Simulation summary

compound & symmetry & method & cell volume per atom [Å^3/atom] & measured \\
\hline
rock-salt NbC & Fm-3m & hybrid DFT (HSE06) & 11.0 & volume = 11.16 Å³/atom (diffraction) \\